First-principles data

compound & symmetry & system & theory & atomic volume [Å^3/atom] & experiment \\
\hline
TlPdCrF6 & Pmmm & - & r²SCAN+U & 15.4 & - \\
Ba2VMoO6 & I4/mmm & - & r²SCAN+U & 13.0 & - \\
LiBH4 (lithium tetrahydroborate) & No. 160 & - & r²SCAN & 9.2 & - \\
Ti2RhH2 & No. 139 & - & rev-vdW-DF2 & 10.1 & - \\
NiO(OH) & P21/c & - & r²SCAN+U & 7.4 & - \\
LiCoPtAl4 & No. 123 & - & PBE & 14.7 & - \\
La2Cd3O2Br8 & P-3m1 & - & r²SCAN+D4 & 27.5 & - \\
Cs2NiAs2 & No. 63 & - & r²SCAN & 33.1 & - \\
RbIr2O6 & No. 227 & - & PBE & 14.6 & - \\
Cr3MnB2 & No. 22 & - & r²SCAN & 9.3 & - \\
LiMn2AgAs2 & No. 129 & - & r²SCAN & 18.6 & - \\
NaBF4 (sodium fluoborate) & No. 82 & - & r²SCAN & 21.3 & NaBF4 (Cmcm): volume 12.11 Å³/atom (diffraction) \\
FeRh3C & No. 221 & - & r²SCAN & 12.8 & - \\
Ca4Fe2Ti2O11 & No. 9 & - & r²SCAN+U & 11.9 & - \\
Ca2AuIn & No. 63 & - & r²SCAN & 26.8 & - \\
Bi2TeO6 & No. 148 & - & r²SCAN+D3 & 15.0 & - \\
CsCuCl3 (cesium trichlorocuprate(II)) & No. 14 & - & r²SCAN+rVV10 & 27.7 & CsCuCl3 (P6122): volume 26.94 Å³/atom (diffraction) \\
YCoGa & Pnma & no spin & r²SCAN & 17.4 & - \\
LiEuTi2O6 & No. 146 & - & r²SCAN & 12.1 & - \\
K2Co5O9 & No. 12 & - & r²SCAN+U & 12.1 & - \\
KVS2 & No. 166 & - & r²SCAN & 20.8 & - \\
Mn2IrGe & No. 139 & - & r²SCAN & 14.2 & - \\
KHf3Te6 & No. 162 & - & r²SCAN+rVV10 & 35.9 & - \\
Bi2Th3O7Se2 & No. 164 & - & r²SCAN & 18.2 & - \\
CuFe5S8 & No. 5 & - & r²SCAN & 20.1 & - \\
CsBiHf2O6 & No. 31 & - & r²SCAN & 15.2 & - \\
CeIr4B4 & No. 86 & - & r²SCAN & 12.9 & - \\
Y2Si2O7 (YDS) & No. 62 & - & r²SCAN & 12.8 & Y2Si2O7 (C2/m): volume 12.91 Å³/atom (100 K, diffraction) \\
MnTiCl4 & No. 10 & - & r²SCAN+U+rVV10 & 22.9 & - \\
NaLi2AlH6 & No. 7 & - & r²SCAN & 9.5 & - \\
Tl3ScF6 & No. 2 & - & r²SCAN & 18.2 & - \\
Tl2CuMnCl6 & No. 65 & - & r²SCAN+U+rVV10 & 23.2 & - \\